Computed values

Within PBEsol, rock-salt TiN in Fm-3m (compare: elements) is found to have a volume in PBEsol of 9.29 Å³ per atom and a formation energy in PBEsol of -1.920 eV per atom. Experimentally, it has a volume of 9.49 Å³/atom (diffraction) and a formation enthalpy of -336.6 kJ/mol (face-centred cubic, 298 K).
CoHf2N2 in I4/mmm (compare: mixture) was studied in PBEsol, where its volume in PBEsol equals 11.40 Å³ per atom, its formation energy in PBEsol equals -1.533 eV per atom and its largest moment on an atom in PBEsol equals 0.00 μB.